Relaxed structures from a DFT study of Sc on Si's site in ZrSiO4 (I41/amd)

They can include metastable forms and reference structures, such as a clean host or a free molecule. Learned potentials proposed many of the starting structures, and made any amorphous part.

A periodic cell (O64ScSi15Zr16, charge -1), relaxed in r2SCAN with forces of up to 0.14 eV/Å left:
96
Lattice="6.6226 -6.6226 5.988 6.6226 6.6226 5.988 -6.6226 -6.6226 5.988" pbc="T T T"
O -1.22 -1.62 2.671
O 1.221 -1.619 2.671
Si 0 -1.647 3.735
Zr 3.314 1.655 3.819
O 3.312 -2.874 4.173
O 3.334 -0.44 4.174
O 0 -2.88 4.796
O -0.001 -0.449 4.834
Zr 0 -4.968 5.241
Si 3.313 -1.655 5.239
O -4.519 -4.969 5.646
O 4.519 -4.967 5.647
O -2.089 -4.968 5.683
O 2.088 -4.969 5.684
O 4.554 1.655 5.696
O 2.108 1.656 5.801
O 2.094 -1.656 6.306
O 4.527 -1.636 6.306
Si -3.321 -4.968 6.745
Si 3.32 -4.968 6.745
Zr 0.001 -1.667 6.716
Zr 6.623 -1.652 6.662
Zr 6.623 4.963 6.661
Si 3.355 1.655 6.796
O 6.621 -6.302 6.894
O 6.625 -3.632 6.894
O 0 -6.181 7.144
O 0 -3.754 7.144
O 6.623 0.438 7.174
O 6.624 2.873 7.175
O -3.347 -6.189 7.809
O 3.347 -6.189 7.809
O -3.348 -3.748 7.809
O 3.347 -3.747 7.809
O 3.37 0.427 7.852
O 3.371 2.882 7.853
Zr -3.323 -8.267 8.235
Zr 3.323 -8.267 8.233
Si 0 -4.968 8.226
Sc 6.623 -4.967 8.235
Zr 3.323 -1.669 8.234
Si 6.623 1.655 8.241
O -1.227 -8.22 8.615
O 1.228 -8.219 8.616
O -1.227 -1.716 8.616
O 1.227 -1.716 8.616
O 5.402 -1.693 8.659
O 7.844 -1.691 8.659
O -1.217 -4.968 9.293
O 1.217 -4.968 9.294
O 5.41 1.654 9.324
O 7.835 1.655 9.324
O 5.287 -4.968 9.575
O 7.958 -4.971 9.574
Si 0 -8.235 9.672
Si 0 -1.7 9.672
Si 6.623 -1.666 9.723
Zr 3.307 -4.968 9.806
Zr 3.321 1.655 9.751
Zr 9.924 1.655 9.753
O 3.311 -9.496 10.162
O 3.291 -7.063 10.162
O 3.29 -2.873 10.161
O 9.955 -2.872 10.161
O 3.311 -0.439 10.162
O 9.936 -0.439 10.162
O -0.001 -9.482 10.667
O 0.001 -0.453 10.667
O 0 -7.037 10.772
O 0 -2.899 10.772
O 6.623 -2.864 10.821
O 6.622 -0.434 10.785
Zr -0.001 -11.59 11.164
Si 3.31 -8.278 11.228
Zr 0 -4.968 11.228
Si 3.31 -1.658 11.228
Si 9.936 -1.658 11.228
Zr 6.623 -4.968 11.29
O 2.069 -4.968 11.684
O 4.514 -4.968 11.789
O 2.096 -8.258 12.294
O 4.529 -8.279 12.295
O 2.096 -1.678 12.295
O 4.529 -1.658 12.294
O 8.717 -1.657 12.294
O 11.151 -1.679 12.294
Zr 6.624 -1.647 12.704
Si 3.267 -4.968 12.784
O 6.623 -6.205 13.176
O 6.623 -3.73 13.176
O 3.251 -6.195 13.841
O 3.251 -3.741 13.841
Zr 3.299 -8.291 14.223
Si 6.623 -4.968 14.222
O 5.385 -4.968 15.267
O 7.861 -4.967 15.268

A periodic cell (O64ScSi15Zr16, charge +1), relaxed in r2SCAN with forces of up to 0.32 eV/Å left:
96
Lattice="6.6226 -6.6226 5.988 6.6226 6.6226 5.988 -6.6226 -6.6226 5.988" pbc="T T T"
O 1.148 -1.399 2.637
O -1.264 -1.812 2.687
Si -0.056 -1.569 3.745
Zr 3.396 1.698 3.921
O 3.236 -2.84 4.118
O 3.311 -0.412 4.209
O 0.054 -2.814 4.804
O -0.067 -0.377 4.856
Zr 0.03 -4.923 5.221
Si 3.286 -1.655 5.247
O 4.461 -4.888 5.588
O -2.092 -4.96 5.674
O 2.067 -4.913 5.665
O 4.612 1.686 5.742
O -4.606 -5.077 5.831
O 2.186 1.631 5.855
O 2.086 -1.652 6.344
O 4.515 -1.691 6.301
Si 3.299 -4.961 6.717
Zr 6.607 -1.701 6.714
Zr 6.539 4.873 6.732
Si -3.259 -4.946 6.759
Zr -0.011 -1.624 6.754
Si 3.43 1.645 6.851
O 6.674 -3.717 6.977
O 6.039 -6.289 7.132
O -0.012 -6.142 7.142
O -0.007 -3.712 7.163
O 6.64 0.423 7.173
O 6.678 2.848 7.173
O 3.221 -6.198 7.767
O 3.372 -3.785 7.845
O -3.384 -3.733 7.822
O -3.459 -6.123 7.889
Sc 7.595 -5.206 7.902
O 3.426 0.417 7.891
O 3.363 2.862 7.903
Zr -3.338 -8.277 8.232
Zr 3.281 -8.296 8.236
Si -0.004 -4.935 8.224
Si 6.635 1.627 8.246
Zr 3.312 -1.667 8.252
O 5.782 -5.831 8.504
O -1.258 -8.179 8.63
O 1.194 -8.212 8.629
O 5.394 -1.672 8.649
O 7.842 -1.69 8.683
O -1.227 -1.613 8.67
O 1.217 -1.634 8.694
O 1.225 -4.95 9.299
O -1.206 -4.949 9.307
O 5.422 1.668 9.329
O 7.861 1.656 9.301
Si -0.029 -8.198 9.689
Zr 3.247 -5.002 9.672
O 7.967 -4.76 9.706
Si 6.602 -1.668 9.732
Zr 9.924 1.676 9.689
Si -0.015 -1.615 9.757
Zr 3.323 1.638 9.762
O 3.338 -7.075 10.127
O 3.227 -9.529 10.214
O 3.305 -2.894 10.163
O 9.977 -2.84 10.158
O 3.277 -0.444 10.181
O 9.907 -0.401 10.164
O -0.045 -9.45 10.701
O -0.009 -7.014 10.791
O -0.019 -2.871 10.801
O 6.505 -2.87 10.828
O 6.615 -0.424 10.79
O -0.038 -0.411 10.861
Zr -0.108 -11.48 11.173
Si 3.295 -8.276 11.237
Zr 0.058 -4.972 11.249
Si 3.265 -1.669 11.241
Si 9.898 -1.633 11.228
Zr 6.777 -4.925 11.357
O 4.591 -4.963 11.501
O 2.146 -4.985 11.614
O 4.523 -8.3 12.302
O 2.082 -8.212 12.306
O 2.042 -1.66 12.317
O 8.667 -1.679 12.279
O 11.091 -1.714 12.32
O 4.478 -1.598 12.32
Si 3.403 -4.957 12.65
Zr 6.584 -1.606 12.705
O 6.664 -6.159 13.198
O 6.656 -3.707 13.191
O 3.359 -3.73 13.727
O 3.393 -6.159 13.75
Zr 3.299 -8.24 14.22
Si 6.655 -4.933 14.254
O 5.396 -4.92 15.27
O 7.856 -4.949 15.341

A periodic cell (O64ScSi15Zr16, charge +3, atomic moments summing to 1.7 μB), relaxed in r2SCAN with forces of up to 0.65 eV/Å left:
96
Lattice="6.6226 -6.6226 5.988 6.6226 6.6226 5.988 -6.6226 -6.6226 5.988" pbc="T T T"
O -1.249 -1.694 2.684
O 1.172 -1.618 2.659
Si -0.032 -1.647 3.763
Zr 3.387 1.578 3.879
O 3.278 -2.912 4.157
O 3.251 -0.479 4.185
O -0.007 -2.867 4.83
O -0.072 -0.403 4.812
Zr 0.019 -4.958 5.241
Si 3.224 -1.7 5.237
O 4.5 -5.055 5.629
O -2.148 -4.991 5.624
O 2.072 -4.951 5.69
O 4.602 1.61 5.718
O 2.175 1.637 5.78
O -4.732 -4.938 6.081
O 2.032 -1.698 6.336
O 4.445 -1.622 6.291
Zr 6.472 -1.561 6.612
Si 3.306 -4.977 6.735
Si -3.245 -5.051 6.779
Zr -0.027 -1.649 6.761
Si 3.405 1.637 6.809
Zr 6.601 4.825 6.766
O 6.293 -3.623 6.947
O -0.039 -6.161 7.138
O -0.056 -3.726 7.171
O 6.693 0.432 7.166
O 6.634 2.841 7.164
O 6.281 -6.154 7.435
O 3.311 -6.185 7.839
O 3.376 -3.78 7.84
O -3.226 -6.225 7.87
O -3.283 -3.782 7.851
O 3.362 0.425 7.869
O 3.398 2.867 7.851
Sc 7.876 -3.881 7.955
Zr -3.324 -8.31 8.224
Zr 3.279 -8.3 8.244
Si -0.042 -4.953 8.219
Si 6.657 1.628 8.25
Zr 3.275 -1.664 8.258
O 5.752 -5.578 8.38
O -1.241 -8.234 8.605
O 1.205 -8.197 8.608
O 5.364 -1.568 8.639
O 7.803 -1.906 8.656
O -1.206 -1.575 8.711
O 1.208 -1.615 8.706
O -1.209 -4.952 9.339
O 1.192 -4.951 9.292
O 5.437 1.636 9.313
O 7.874 1.659 9.308
O 7.905 -4.986 9.516
Si -0.02 -8.203 9.654
Zr 3.164 -4.98 9.716
Si 6.553 -1.681 9.725
Zr 3.363 1.644 9.711
Zr 9.934 1.649 9.702
Si 0.011 -1.575 9.802
O 3.29 -2.88 10.145
O 9.884 -0.447 10.133
O 3.251 -9.535 10.185
O 3.26 -7.081 10.181
O 9.969 -2.891 10.166
O 3.235 -0.414 10.203
O -0.02 -9.438 10.683
O 6.493 -2.944 10.746
O -0.028 -7.007 10.759
O -0.005 -2.852 10.822
O 6.672 -0.46 10.78
O 0.003 -0.39 10.937
Zr -0.088 -11.457 11.156
Zr 0.031 -4.941 11.225
Si 3.276 -1.665 11.235
Si 9.924 -1.667 11.229
Si 3.257 -8.314 11.256
Zr 6.779 -4.976 11.314
O 4.577 -4.983 11.486
O 2.121 -4.958 11.635
O 4.497 -8.289 12.323
O 2.065 -1.673 12.328
O 4.513 -1.652 12.279
O 8.702 -1.694 12.293
O 11.145 -1.628 12.311
O 2.042 -8.392 12.35
Si 3.407 -4.963 12.648
Zr 6.598 -1.638 12.694
O 6.677 -6.172 13.18
O 6.688 -3.732 13.164
O 3.365 -6.182 13.737
O 3.387 -3.762 13.743
Zr 3.397 -8.204 14.246
Si 6.679 -4.944 14.244
O 5.42 -4.95 15.275
O 7.874 -4.942 15.357

A periodic cell (O64ScSi15Zr16, charge +2, atomic moments summing to 0.9 μB), relaxed in r2SCAN with forces of up to 0.56 eV/Å left:
96
Lattice="6.6226 -6.6226 5.988 6.6226 6.6226 5.988 -6.6226 -6.6226 5.988" pbc="T T T"
O -1.243 -1.686 2.684
O 1.185 -1.602 2.682
Si -0.031 -1.637 3.767
Zr 3.395 1.592 3.904
O 3.285 -2.904 4.157
O 3.272 -0.473 4.185
O -0.01 -2.876 4.822
O -0.074 -0.436 4.867
Zr 0.021 -4.962 5.23
Si 3.239 -1.692 5.241
O 4.469 -5.06 5.603
O -2.148 -4.964 5.647
O 2.065 -4.947 5.692
O 4.611 1.621 5.732
O 2.184 1.648 5.822
O -4.711 -4.927 6.013
O 2.041 -1.702 6.336
O 4.454 -1.593 6.297
Zr 6.503 -1.563 6.598
Si 3.307 -4.976 6.731
Si -3.268 -5.027 6.784
Zr -0.029 -1.656 6.767
Si 3.422 1.647 6.83
Zr 6.591 4.91 6.777
O 6.248 -3.563 6.862
O -0.034 -6.165 7.13
O -0.045 -3.734 7.163
O 6.692 0.451 7.175
O 6.633 2.873 7.176
O 6.422 -6.113 7.288
O 3.302 -6.176 7.835
O 3.383 -3.774 7.832
O -3.249 -6.214 7.866
O -3.395 -3.792 7.879
O 3.375 0.433 7.888
O 3.414 2.879 7.869
Sc 7.689 -4.148 7.957
Zr -3.328 -8.307 8.227
Zr 3.294 -8.285 8.24
Si -0.029 -4.957 8.217
Zr 3.282 -1.654 8.248
Si 6.648 1.655 8.25
O 5.915 -5.595 8.43
O -1.239 -8.213 8.598
O 1.213 -8.171 8.601
O 7.778 -2.025 8.624
O 5.361 -1.573 8.643
O -1.231 -1.603 8.702
O 1.2 -1.624 8.698
O -1.206 -4.942 9.325
O 1.207 -4.946 9.288
O 5.431 1.641 9.325
O 7.868 1.671 9.31
Si -0.013 -8.185 9.647
O 7.945 -5.055 9.633
Zr 3.191 -4.978 9.703
Si 6.56 -1.722 9.711
Zr 9.929 1.645 9.697
Zr 3.347 1.658 9.725
Si -0.007 -1.589 9.786
O 3.293 -2.874 10.143
O 9.841 -0.46 10.121
O 3.245 -9.517 10.185
O 3.296 -7.066 10.17
O 9.98 -2.895 10.178
O 3.233 -0.409 10.209
O -0.005 -9.427 10.657
O -0.024 -6.986 10.749
O 6.482 -2.966 10.757
O -0.01 -2.844 10.826
O 6.695 -0.485 10.756
O -0.008 -0.392 10.904
Zr -0.115 -11.466 11.175
Si 3.269 -8.293 11.248
Zr 0.04 -4.918 11.236
Si 3.274 -1.661 11.237
Si 9.917 -1.665 11.228
Zr 6.783 -5 11.351
O 4.58 -4.989 11.498
O 2.128 -4.955 11.628
O 2.047 -8.303 12.326
O 4.49 -8.325 12.333
O 2.066 -1.669 12.331
O 8.697 -1.705 12.292
O 4.515 -1.649 12.276
O 11.134 -1.614 12.308
Si 3.4 -4.972 12.653
Zr 6.6 -1.646 12.689
O 6.669 -6.178 13.203
O 6.681 -3.73 13.181
O 3.356 -6.192 13.741
O 3.389 -3.765 13.743
Zr 3.341 -8.248 14.24
Si 6.673 -4.944 14.259
O 5.408 -4.952 15.275
O 7.873 -4.943 15.357

A periodic cell (O168ScSi41Zr42, charge -1), relaxed in r2SCAN:
252
Lattice="-13.2452 0 5.988 -6.6226 -13.2452 0 3.3113 3.3113 14.9701" pbc="T T T"
O -4.52 -8.247 0.304
Si -3.308 -4.967 0.747
O -6.625 -12.927 0.906
O -6.624 -10.251 0.902
O -9.909 -12.813 1.825
O -3.309 -6.186 1.82
O -3.31 -3.747 1.82
Sc -6.628 -11.587 2.245
Si -6.62 -4.957 2.242
Zr -3.297 -1.646 2.246
O -7.844 -8.303 2.666
O -5.4 -8.301 2.665
O -5.395 -1.651 2.671
O -1.221 -1.632 2.667
O -12.049 -11.59 3.327
O -7.839 -4.961 3.317
O -5.401 -4.958 3.315
O -7.964 -11.59 3.587
Si -6.622 -8.281 3.734
Zr -9.93 -4.972 3.74
Zr -3.311 -4.966 3.735
Si -6.612 -1.653 3.744
Zr -9.944 -11.589 3.829
O -9.964 -9.487 4.188
O -9.926 -7.053 4.174
O -3.319 -7.049 4.171
O -9.916 -2.881 4.155
O -3.303 -2.882 4.171
O -3.341 -0.447 4.186
O -13.247 -9.503 4.818
O -6.623 -9.477 4.839
O -13.242 -7.069 4.815
O -6.622 -7.05 4.799
O -6.615 -2.874 4.813
O -0.001 -0.456 4.839
O -6.621 -0.436 4.82
Zr -13.259 -11.592 5.244
Zr -13.243 -4.985 5.245
Zr -6.623 -4.966 5.232
Si -9.921 -1.663 5.229
Si -3.317 -1.666 5.248
Zr -6.627 -11.589 5.299
Si -9.941 -8.268 5.252
O -17.761 -11.59 5.638
O -15.336 -11.59 5.679
O -11.186 -11.586 5.707
O -11.151 -4.97 5.663
O -8.713 -4.963 5.664
O -4.533 -4.963 5.66
O -2.089 -4.965 5.66
O -8.738 -11.585 5.799
O -15.331 -8.286 6.306
O -11.159 -8.265 6.326
O -8.723 -8.274 6.326
O -4.525 -8.276 6.322
O -11.14 -1.687 6.293
O -8.706 -1.65 6.306
O -4.535 -1.668 6.322
O -2.098 -1.656 6.322
Si -16.567 -11.589 6.744
Zr -13.248 -8.288 6.742
Zr -6.626 -8.277 6.733
Si -9.933 -4.962 6.737
Si -3.311 -4.964 6.727
Zr -13.242 -1.663 6.656
Zr -6.625 -1.655 6.74
Si -9.982 -11.584 6.799
O -6.63 -6.187 7.15
O -13.248 -10.371 7.171
O -6.631 -10.357 7.194
O -13.246 -6.205 7.165
O -13.244 -3.772 7.155
O -6.631 -3.747 7.154
O -6.625 0.433 7.171
O -0.007 0.425 7.193
O -16.587 -10.366 7.811
O -9.935 -6.18 7.811
O -3.31 -6.182 7.798
O -9.933 -3.744 7.809
O -3.313 -3.745 7.801
O -9.962 0.434 7.811
O -9.991 -10.359 7.862
O -3.369 0.436 7.859
Si -13.246 -11.592 8.243
Zr -16.567 -8.286 8.232
Zr -9.939 -8.27 8.248
Zr -3.309 -8.275 8.236
Si -13.245 -4.98 8.231
Si -6.631 -4.968 8.222
Zr -9.944 -1.644 8.232
Zr -3.315 -1.649 8.241
Si -0.004 1.657 8.248
O -14.47 -8.281 8.66
O -12.03 -8.277 8.669
O -7.847 -8.272 8.662
O -5.403 -8.273 8.66
O -7.847 -1.657 8.655
O -5.409 -1.658 8.661
O -1.221 -1.659 8.657
O -12.022 -1.633 8.654
O -14.454 -11.59 9.317
O -12.028 -11.588 9.321
O -14.465 -4.977 9.304
O -12.026 -4.978 9.305
O -7.846 -4.968 9.299
O -5.408 -4.969 9.285
O -1.226 1.656 9.317
O 1.225 1.657 9.303
O -18.536 -11.591 9.573
Si -13.253 -8.279 9.734
Si -6.624 -8.277 9.73
Zr -9.937 -4.962 9.728
Zr -3.311 -4.953 9.701
Si -13.244 -1.652 9.723
Si -6.63 -1.654 9.73
Si 0.001 -1.657 9.725
Zr -16.556 -11.589 9.812
Zr -9.942 -11.582 9.756
O -3.311 -7.049 10.141
O -3.312 -2.859 10.14
O -16.53 -9.486 10.173
O -9.929 -9.489 10.176
O -9.935 -7.052 10.161
O -9.941 -2.882 10.159
O -9.905 -0.447 10.172
O -3.308 -0.427 10.169
O -13.245 -9.495 10.812
O -6.627 -9.499 10.799
O -13.251 -7.059 10.805
O -6.627 -7.055 10.798
O -13.244 -2.884 10.787
O -6.632 -2.875 10.798
O -6.623 -0.437 10.806
O -0.001 -0.439 10.797
Si -16.552 -8.266 11.235
Si -9.932 -8.267 11.239
Si -3.314 -8.271 11.21
Zr -13.245 -4.967 11.221
Zr -6.626 -4.965 11.214
Si -9.928 -1.665 11.236
Si -3.309 -1.652 11.229
Zr -6.615 1.656 11.226
Zr 0.001 1.653 11.222
O -8.718 -4.968 11.648
O -4.535 -4.906 11.597
O -2.085 -4.907 11.597
O -15.307 -11.591 11.689
O -11.155 -4.97 11.651
O -4.526 1.662 11.663
O -2.089 1.661 11.661
O -17.758 -11.591 11.784
O -15.333 -8.263 12.309
O -11.153 -8.268 12.307
O -8.713 -8.267 12.31
O -4.544 -8.271 12.266
O -11.146 -1.659 12.31
O -8.709 -1.669 12.31
O -4.53 -1.652 12.297
O -2.087 -1.654 12.297
Zr -13.243 -8.277 12.728
Zr -6.623 -8.277 12.727
Si -9.935 -4.971 12.722
Si -3.31 -4.919 12.66
Zr -13.245 -1.655 12.72
Zr -6.62 -1.657 12.724
Zr 0.003 -1.658 12.719
Si -3.306 1.662 12.733
Si -9.888 1.653 12.779
O -6.619 -10.376 13.139
O -13.235 -6.186 13.143
O -6.623 -6.18 13.136
O -13.238 -3.747 13.138
O -6.632 -3.746 13.136
O -0.009 0.431 13.139
O -13.226 -10.367 13.154
O -6.605 0.434 13.152
O -3.311 -6.164 13.658
O -16.495 -10.366 13.837
O -9.93 -10.363 13.801
O -9.935 -6.19 13.795
O -9.932 -3.755 13.796
O -3.309 -3.717 13.755
O -9.874 0.426 13.839
O -3.306 0.441 13.8
Zr -9.933 -8.276 14.23
Zr -3.313 -8.277 14.16
Si -13.236 -4.965 14.211
Si -6.631 -4.963 14.211
Zr -9.928 -1.669 14.23
Zr -3.307 -1.644 14.225
Si -0.005 1.65 14.213
Si -6.602 1.655 14.22
O -14.461 -8.272 14.647
O -12.024 -8.276 14.648
O -5.424 -8.278 14.622
O -12.022 -1.661 14.645
O -7.835 -1.671 14.649
O -5.398 -1.658 14.643
O -1.215 -1.65 14.643
O -7.851 -8.278 14.663
O -14.46 -4.965 15.273
O -12.021 -4.966 15.288
O -7.847 -4.977 15.288
O -5.413 -4.939 15.275
O 1.213 1.624 15.277
O -7.816 1.654 15.294
O -5.385 1.655 15.294
O -1.221 1.664 15.288
Zr -3.311 -4.96 15.632
Si -13.244 -8.278 15.72
Si -6.619 -8.279 15.727
Zr -9.929 -4.975 15.719
Si -6.614 -1.666 15.719
Zr -9.917 1.641 15.719
Zr -3.3 1.663 15.726
O -16.558 -9.501 16.144
O -9.943 -9.496 16.149
O -9.944 -7.06 16.147
O -9.931 -2.892 16.144
O -3.308 -2.853 16.135
O -9.931 -0.462 16.144
O -3.308 -0.419 16.148
O -13.242 -9.5 16.787
O -13.244 -7.055 16.785
O -6.599 -7.057 16.796
O -13.239 -2.876 16.784
O -6.616 -2.882 16.794
O -6.611 -0.444 16.787
Si -9.946 -8.278 17.223
Zr -13.239 -4.965 17.202
Zr -6.611 -4.98 17.218
Si -9.93 -1.676 17.219
Zr -6.608 1.65 17.206
O -11.148 -4.973 17.639
O -8.71 -4.973 17.64
O -11.154 1.593 17.6
O -8.702 1.593 17.599
O -4.52 1.659 17.642
O -15.328 -8.272 18.253
O -11.171 -8.278 18.29
O -11.152 -1.675 18.287
O -8.709 -1.676 18.287
Zr -13.251 -8.279 18.715
Si -9.929 -4.976 18.712
Si -9.928 1.605 18.66
O -13.245 -6.18 19.124
O -13.231 -3.745 19.123
O -6.62 2.867 19.125
O -9.929 0.401 19.75
O -9.929 2.853 19.653
Si -13.234 -4.962 20.199
O -12.024 -1.662 20.631

A periodic cell (O168ScSi41Zr42, charge +1), relaxed in r2SCAN with forces of up to 0.11 eV/Å left:
252
Lattice="-13.2452 0 5.988 -6.6226 -13.2452 0 3.3113 3.3113 14.9701" pbc="T T T"
O -4.534 -8.261 0.327
Si -3.319 -4.984 0.749
O -6.598 -10.339 0.982
O -7.184 -12.916 1.152
O -10.035 -12.832 1.78
O -3.313 -6.202 1.824
O -3.345 -3.773 1.829
Si -6.628 -4.979 2.247
Zr -3.331 -1.692 2.236
O -7.469 -12.432 2.519
O -7.846 -8.305 2.658
O -5.398 -8.346 2.693
O -1.249 -1.813 2.682
O -5.413 -1.662 2.68
O -12.045 -11.597 3.322
O -7.844 -4.972 3.329
O -5.413 -4.975 3.327
Zr -10.013 -11.626 3.674
Si -6.635 -8.32 3.742
Zr -3.323 -4.966 3.747
Zr -9.935 -4.973 3.756
Si -6.628 -1.661 3.754
O -9.921 -9.527 4.147
O -3.292 -0.445 4.137
O -9.936 -7.079 4.157
O -3.326 -7.05 4.177
O -9.94 -2.869 4.199
O -3.35 -2.883 4.17
O -13.243 -9.522 4.811
O -6.707 -9.524 4.839
O -13.249 -7.083 4.819
O -6.617 -7.083 4.806
O -6.635 -2.875 4.83
O -6.622 -0.434 4.82
O -0.054 -0.398 4.858
Si -9.933 -8.303 5.224
Zr -13.246 -4.998 5.24
Zr -6.627 -4.979 5.235
Si -3.312 -1.657 5.231
Zr -13.224 -11.597 5.254
Si -9.961 -1.646 5.267
Zr -6.453 -11.577 5.38
O -8.65 -11.598 5.493
O -11.106 -11.608 5.627
O -15.334 -11.603 5.671
O -11.159 -4.982 5.671
O -8.72 -4.967 5.672
O -4.54 -4.966 5.667
O -2.095 -4.949 5.662
O -17.856 -11.687 5.827
O -15.342 -8.314 6.318
O -11.155 -8.304 6.297
O -8.719 -8.267 6.304
O -4.532 -8.298 6.321
O -2.087 -1.675 6.297
O -11.183 -1.646 6.344
O -8.743 -1.611 6.348
O -4.532 -1.628 6.304
Si -9.832 -11.592 6.652
Zr -13.248 -8.295 6.735
Zr -6.631 -8.266 6.738
Si -9.942 -4.968 6.743
Si -3.315 -4.956 6.733
Zr -13.305 -1.76 6.747
Zr -6.624 -1.66 6.737
Si -16.503 -11.586 6.752
O -13.227 -10.385 7.155
O -6.577 -10.367 7.209
O -13.253 -6.217 7.166
O -6.634 -6.184 7.153
O -13.225 -3.792 7.168
O -6.639 -3.74 7.16
O -6.612 0.437 7.16
O 0.045 0.435 7.219
O -9.841 -10.377 7.738
O -3.212 0.445 7.746
O -16.633 -10.381 7.831
O -9.939 -6.187 7.814
O -3.315 -6.172 7.806
O -9.959 -3.74 7.814
O -3.32 -3.73 7.799
Sc -18.906 -11.795 7.901
O -10.086 0.481 7.879
Si -13.207 -11.594 8.239
Zr -16.566 -8.271 8.248
Zr -9.936 -8.285 8.21
Si -13.252 -5.007 8.245
Si -6.636 -4.963 8.227
Zr -3.304 -1.638 8.217
Zr -3.307 -8.262 8.256
Zr -9.941 -1.667 8.259
Si 0.054 1.658 8.285
O -7.843 -8.278 8.647
O -5.409 -1.638 8.648
O -12.078 -1.439 8.643
O -14.467 -8.295 8.657
O -12.027 -8.295 8.653
O -5.4 -8.266 8.668
O -1.212 -1.656 8.654
O -7.853 -1.63 8.665
O -14.428 -11.59 9.308
O -11.974 -11.588 9.287
O -14.473 -4.976 9.309
O -12.031 -4.983 9.31
O -7.858 -4.956 9.297
O -5.415 -4.964 9.291
O -1.178 1.662 9.331
O 1.271 1.663 9.348
Zr -9.886 -11.584 9.696
O -18.51 -11.425 9.708
Si -13.246 -8.283 9.732
Si -6.628 -8.274 9.728
Zr -9.944 -4.977 9.741
Zr -3.316 -4.937 9.707
Si 0.005 -1.654 9.733
Si -13.288 -1.594 9.74
Si -6.622 -1.637 9.732
Zr -16.46 -11.563 9.917
O -9.938 -9.503 10.126
O -9.946 -7.064 10.147
O -3.314 -2.844 10.133
O -3.306 -0.414 10.133
O -16.483 -9.482 10.199
O -3.3 -7.028 10.157
O -9.977 -2.86 10.152
O -9.902 -0.431 10.193
O -13.241 -9.501 10.809
O -6.631 -9.492 10.805
O -13.251 -7.057 10.798
O -6.651 -7.047 10.79
O -6.632 -2.861 10.796
O -13.186 -2.838 10.793
O -6.61 -0.418 10.806
O 0.013 -0.435 10.805
Si -9.955 -8.289 11.21
Si -3.311 -8.243 11.228
Zr -13.247 -4.953 11.223
Zr -6.634 -4.95 11.214
Si -3.311 -1.631 11.216
Zr -6.547 1.661 11.246
Si -16.547 -8.255 11.252
Si -9.93 -1.658 11.254
Zr 0.019 1.657 11.252
O -8.728 -4.954 11.645
O -4.543 -4.895 11.607
O -2.093 -4.908 11.619
O -4.497 1.661 11.644
O -2.073 1.665 11.648
O -15.246 -11.581 11.73
O -11.159 -4.966 11.653
O 2.103 1.691 11.703
O -17.665 -11.619 11.861
O -11.167 -8.289 12.289
O -8.739 -8.289 12.285
O -15.335 -8.244 12.329
O -4.56 -8.236 12.268
O -8.705 -1.673 12.315
O -11.144 -1.626 12.329
O -4.532 -1.636 12.288
O -2.09 -1.641 12.286
Zr -13.25 -8.271 12.732
Zr -6.672 -8.266 12.7
Si -9.94 -4.966 12.727
Si -3.324 -4.89 12.672
Zr -13.237 -1.661 12.734
Zr -0.005 -1.666 12.724
Zr -6.618 -1.649 12.732
Si -3.285 1.659 12.726
Si -9.795 1.653 12.859
O -13.241 -6.18 13.141
O -6.645 -6.171 13.119
O -13.24 -3.744 13.141
O -6.628 -3.737 13.147
O -0.016 0.426 13.137
O -13.212 -10.363 13.174
O -6.631 -10.369 13.169
O -6.593 0.442 13.171
O -3.345 -6.138 13.69
O -9.928 -10.368 13.797
O -9.942 -6.19 13.793
O -9.935 -3.751 13.805
O -3.318 -3.712 13.78
O -3.305 0.439 13.796
O -16.447 -10.356 13.888
O -9.804 0.427 13.902
Zr -9.954 -8.282 14.215
Zr -3.431 -8.167 14.155
Si -13.243 -4.964 14.216
Si -6.636 -4.965 14.209
Zr -3.312 -1.647 14.228
Si -0.028 1.635 14.218
Si -6.599 1.661 14.245
Zr -9.92 -1.662 14.252
O -7.885 -8.249 14.64
O -5.48 -8.228 14.577
O -1.218 -1.669 14.639
O -14.464 -8.264 14.658
O -12.028 -8.268 14.654
O -12.014 -1.663 14.66
O -7.833 -1.663 14.664
O -5.399 -1.649 14.652
O -14.464 -4.959 15.283
O -12.028 -4.967 15.296
O -7.846 -4.983 15.294
O -5.416 -4.974 15.278
O -1.244 1.633 15.29
O 1.179 1.564 15.296
O -7.805 1.662 15.34
O -5.385 1.656 15.318
Si -13.247 -8.274 15.723
Si -6.655 -8.287 15.695
Zr -9.938 -4.975 15.72
Zr -3.319 -5.005 15.687
Si -6.613 -1.653 15.731
Zr -3.315 1.65 15.726
Zr -9.892 1.665 15.796
O -9.952 -9.505 16.149
O -3.308 -2.882 16.149
O -16.544 -9.474 16.173
O -9.949 -7.062 16.152
O -9.931 -2.884 16.156
O -9.931 -0.437 16.192
O -3.314 -0.438 16.153
O -13.244 -9.487 16.809
O -13.249 -7.062 16.805
O -6.583 -7.101 16.809
O -13.245 -2.874 16.794
O -6.612 -2.879 16.798
O -6.621 -0.44 16.816
Si -9.964 -8.286 17.212
Zr -13.249 -4.962 17.209
Zr -6.617 -4.966 17.203
Si -9.934 -1.67 17.237
Zr -6.613 1.649 17.238
O -11.159 -4.984 17.645
O -8.713 -4.988 17.641
O -8.705 1.688 17.694
O -4.54 1.657 17.661
O -11.164 -8.283 18.303
O -15.353 -8.25 18.316
O -11.153 -1.679 18.309
O -8.715 -1.68 18.309
Zr -13.26 -8.291 18.698
Si -9.934 -4.987 18.711
Si -9.929 1.693 18.768
O -13.235 -3.769 19.134
O -13.284 -6.221 19.163
O -6.639 2.887 19.162
O -9.937 0.433 19.8
O -9.947 2.899 19.865
Si -13.252 -4.981 20.215
O -12.024 -1.664 20.646
